Simulation summary

With PBEsol, we obtain for orthorhombic IrRh$_{3}$Al$_{12}$ (#44) ([100]–[001] shear strain: +3.6%) a near-Fermi-level density of states (DOS, window half-width ≈ 0.4 eV) of 0.221 states/eV per atom, an E$_{strained}$ − E$_{unstrained}$ of 1.984 meV atom⁻¹ and a shear stress component of 1.306 GPa. With PBEsol+D3(BJ), we obtain for triclinic C$_{18}$H$_{10}$F$_{2}$N$_{2}$O$_{4}$ (#2) (under an applied pressure of 1 GPa) a near-Fermi-level density of states (DOS, window half-width ≈ 0.4 eV) of 0.083 states/eV per atom. Calculations on hexagonal K3Bi (P63/mmc) (at 4 GPa) with PET-OMAD-S+D3(BJ) (machine-learned potential) yield a V/N of 33 Å³/atom. In experiments on K3Bi (P63/mmc) at ambient pressure, the volume is 45.17 Å³/atom (diffraction). Calculations on 2H delafossite CuGaO$_{2}$ with HSE06 yield a theoretical minimum direct band gap of 3.816 eV. In the lab, CuGaO2 (Pna21) shows a band gap of 1.47 eV (powder, diffuse reflectance absorption edge). Calculations on hexagonal Zn$_{3}$S$_{2}$Se (#186) (under an applied pressure of 4 GPa) with PBEsol (remark: without LO-TO splitting) yield a highest optical phonon frequency at Γ of 358 cm^-1. Calculations on orthorhombic SrNb$_{2}$O$_{6}$ (#51) with M06-SX yield a theoretical band gap of 4.1 eV. When SrNb2O6 (P21/c) is measured, the band gap is 4.18 eV (powder, UV-vis diffuse reflectance absorption edge). Calculations on cubic Pb$_{2}$CoNbO$_{6}$ (#225) with PET-OMat-S (machine-learned potential) yield a V/N of 12 Å³/atom. Calculations on rhombohedral Mo$_{3}$S$_{4}$ (#148) ([11-20]–[0001] shear strain: +1.5%) with PBEsol yield an E$_{strained}$ − E$_{unstrained}$ of 0.505 meV atom⁻¹ and a shear stress component of 0.596 GPa. Calculations on trigonal HfSnVS$_{6}$ (#149) with r2SCAN+D3(BJ) yield a net magnetic moment μ of 0.1 μB/atom. Calculations on rhombohedral ordered Na$_{0.8}$Cs$_{0.2}$H (#166) with PBEsol yield a ΔE$_{f}$ of -0.2 eV atom⁻¹. Calculations on cubic Ti (#223) with r2SCAN yield a near-Fermi-level density of states (DOS, window half-width ≈ 0.2 eV) of 1.442 states/eV per atom, a spin polarization near E$_{F}$ of -31.74 % and a maximum local spin moment of 0.794 μ_B. Calculations on orthorhombic P$_{2}$S$_{2}$Se (#71) with PET-OMat-S (machine-learned potential) yield a lowest zone-center optical phonon frequency (negative if imaginary) of -234.1 cm^-1.